Y4InSnN (Cmcm)
functional: r2SCAN
V/N: 25.3 Å³ per atom

Zn6TiHf (P4/mmm)
functional: r2SCAN
V/N: 15.3 Å³ per atom

C16H14CuI2N2O5 (P-1)
functional: r2SCAN+rVV10
V/N: 11.1 Å³ per atom

Mg3Cu2Ga3 (Cmcm)
functional: r2SCAN
V/N: 17.0 Å³ per atom

AlLi4KO4 (P21/c)
functional: r2SCAN
V/N: 10.9 Å³ per atom

strontium hexafluorotitanate (Fm-3m)
functional: r2SCAN
V/N: 19.7 Å³ per atom

U3NiRu2Al3 (P-62m)
functional: r2SCAN
V/N: 18.1 Å³ per atom

Ga2FeSe4 (P-42m)
functional: r2SCAN
V/N: 24.2 Å³ per atom

Y6Ge2Te3S (C2/m)
functional: r2SCAN+rVV10
V/N: 26.5 Å³ per atom

Au2LaSr2 (P4/mbm)
functional: r2SCAN
V/N: 31.3 Å³ per atom

IrHg2Rb2O6 (P-1)
functional: r2SCAN
V/N: 17.9 Å³ per atom

Zn7Cu5Zr (Imm2)
functional: r2SCAN
V/N: 13.6 Å³ per atom

FeCoCa2O6 (P-1)
functional: r2SCAN+U
V/N: 10.6 Å³ per atom

MgMnPt4Ga2 (C2/m)
functional: r2SCAN
V/N: 14.9 Å³ per atom

RbI2Br4 (Fddd)
functional: r2SCAN+rVV10
V/N: 40.6 Å³ per atom

UCu2S4 (Imma)
functional: r2SCAN
V/N: 19.7 Å³ per atom

Rh2Mg4GeSi (P-6m2)
functional: r2SCAN
V/N: 17.0 Å³ per atom

magnesium bromide (R-3m)
functional: r2SCAN+rVV10
V/N: 26.6 Å³ per atom

CeCaRb2S4 (P2/m)
functional: r2SCAN+rVV10
V/N: 28.0 Å³ per atom

PuNa2RbF6 (R3)
functional: r2SCAN+U
V/N: 16.6 Å³ per atom

YbBiO4 (P2/c)
functional: r2SCAN
V/N: 12.7 Å³ per atom

Bi3Sc4As (Cmmm)
functional: r2SCAN+rVV10
V/N: 25.1 Å³ per atom

PtRh3Ba2Sb4 (P-4m2)
functional: r2SCAN
V/N: 23.5 Å³ per atom

C8H4F4N2O4 (C2/c)
functional: r2SCAN+rVV10
V/N: 10.2 Å³ per atom
expt.: volume = 10.95 Å³/atom (299 K, diffraction)

CuS2Br (P21/c)
functional: r2SCAN+rVV10
V/N: 23.2 Å³ per atom

Al2IrCoFe2Ti2 (P-4m2)
functional: r2SCAN
V/N: 12.6 Å³ per atom

CuYSi2 (Cmcm)
functional: r2SCAN
V/N: 16.8 Å³ per atom

C3H5N5O6 (P-1)
functional: r2SCAN+rVV10
V/N: 9.4 Å³ per atom
expt.: volume = 9.84 Å³/atom (173 K, diffraction)

BHSe (C2/m)
functional: r2SCAN+rVV10
V/N: 14.7 Å³ per atom

Ca2AuAs (Amm2)
functional: r2SCAN+rVV10
V/N: 24.3 Å³ per atom

In9Au4Ca11 (Cmmm)
functional: r2SCAN
V/N: 26.3 Å³ per atom

Pt4YCa3 (I4/mmm)
functional: r2SCAN
V/N: 20.9 Å³ per atom